Calculated properties

hexagonal YCuSi (yttrium copper silicide) (P6_3/mmc), (11-20)-oriented surface, 6.1 Å film | r2SCAN | average nearest-neighbor distance 2.526 Å | distance between the top and bottom atomic planes of the slab 4.235 Å | min. internuclear distance 2.327 Å
cubic RhZn7 intermetallic (Fm-3m), platinum-for-rhodium substitution, 1 in 4 | OFR2 | density of states N(E) averaged over approximately E_F ± 0.4 eV 0.300 states/eV per atom
AgGaP2S6 (C2) | rVV10 | compression modulus 34 GPa
trigonal W2C (tungsten carbide) (P-31m), (11-20)-oriented surface, 10.4 Å film | BEEF-vdW | vacuum work function 4.14 eV [experiment: W2C (phase not stated): work function 4.58 eV (thermionic emission)]
triclinic YHf2Zr3N6 (yttrium hafnium zirconium nitride) (P-1), neutral nitrogen self-interstitial, 36-atom cell, from the pure elements | r2SCAN+SOC (remark: doubtful: it includes the strain energy of another functional's geometry) | E_f 2.47 eV
monoclinic TiSiNbGe3 (C2) | r2SCAN | min. internuclear distance 2.583 Å
orthorhombic La3AuAg3 intermetallic (Imm2), (0 1 0)-oriented surface, 9.4 Å film | PBEsol | calculated E_gap 0.00 eV
Sr2Cu3Al6 intermetallic, (10-10)-oriented slab, about 13 Å thick (on the ordered crystal's own axes), with Ni for the outermost Cu | PBEsol | average nearest-neighbor distance 2.554 Å | thickness between the outermost atoms 11.21 Å | distance from a substituted site to the nearest host atom in the film 2.292 Å
orthorhombic La2Pt4CuSi3 (lanthanum platinum copper silicide) (C222), indium-for-silicon substitution (5-fold site), 1 in 9 | N12 (remark: doubtful: it includes the strain energy of another functional's geometry) | substitutional energy 1.22 eV
triclinic VMo2S4 (vanadium molybdenum sulfide) (P-1), chromium-for-vanadium substitution, 1 in 4 | HSE06 (remark: doubtful: the cells may differ in a second way, such as a distortion that only some of them made, so their differences needn't come from the stated change) | density of states N(E) averaged over approximately E_F ± 0.4 eV 0.011 states/eV per atom
trigonal MgScPt intermetallic (P31m), indium-for-magnesium substitution, 1 in 9 | PBEsol | density of states N(E) averaged over approximately E_F ± 0.4 eV 0.741 states/eV per atom
tetragonal Ba2InGa7 intermetallic (P-4m2), neutral barium monovacancy, 30-atom cell | BLYP | density of states N(E) averaged over approximately E_F ± 0.4 eV 0.320 states/eV per atom
ThSi2-type YSi2 (I41/amd), Lu substituting for Y, 1 in 10 | TPSS (remark: doubtful: it includes the strain energy of another functional's geometry) | substitutional energy 0.15 eV
cubic VCrMnGe (vanadium chromium manganese germanide) (F-43m), neutral vanadium-on-germanium antisite, 32-atom cell, from the pure elements | r2SCAN+rVV10 (remark: doubtful: it includes the strain energy of another functional's geometry) | E_f -0.40 eV
hexagonal Co3Si (cobalt silicide) (P6_3/mmc), rhodium-for-cobalt substitution, 1 in 18 | PBEsol | density of states N(E) averaged over approximately E_F ± 0.4 eV 1.334 states/eV per atom
hexagonal LaPd2Ga intermetallic (P6_3/mmc) | HSE06 | density of states N(E) averaged over approximately E_F ± 0.2 eV 0.428 states/eV per atom
trigonal Hf5S8Se2 (P3m1) | HSE06+D3(BJ) | calculated widest DOS gap near the Fermi level E_F 1.205 eV | calculated energy separation between the highest filled and lowest empty states 1.205 eV [experiment: HfS1.6Se0.4 (alloy, P-3m1): band gap 1.73 eV (300 K, optical absorption edge)]
stannite Cu2CdSiTe4 (I-42m), germanium-for-tellurium substitution, 1 in 16 | HSE06 | calculated widest DOS gap near the Fermi level E_F 0.700 eV | calculated energy separation between the highest filled and lowest empty states 0.000 eV
RbVN2 (Fd-3m) | vdW-DF3-opt1 | calculated widest DOS gap near the Fermi level E_F 0.598 eV | calculated energy separation between the highest filled and lowest empty states 0.598 eV
Sr2Cu3InSn4 (P-4m2), Zn substituting for Cu (5-fold site), 1 in 12 | SOGGA11 | density of states N(E) averaged over approximately E_F ± 0.4 eV 0.311 states/eV per atom
orthorhombic WPt2 intermetallic (Cmcm), (0 0 1)-oriented surface, 11.3 Å film | PET-OMat-S (machine-learned potential) | surface energy σ 1.90 J/m2
orthorhombic Al5PSb4 (Imm2) | PET-MAD-S 1.6 (machine-learned potential) | compression modulus 55 GPa
K2CaBr4 (C2/m), (100) surface, 6.1 Å film | r2SCAN | surface energy σ 0.18 J/m2
Fe2Bi3SbF16 (Cm) | PBEsol | formation energy per atom -2.22 eV atom⁻¹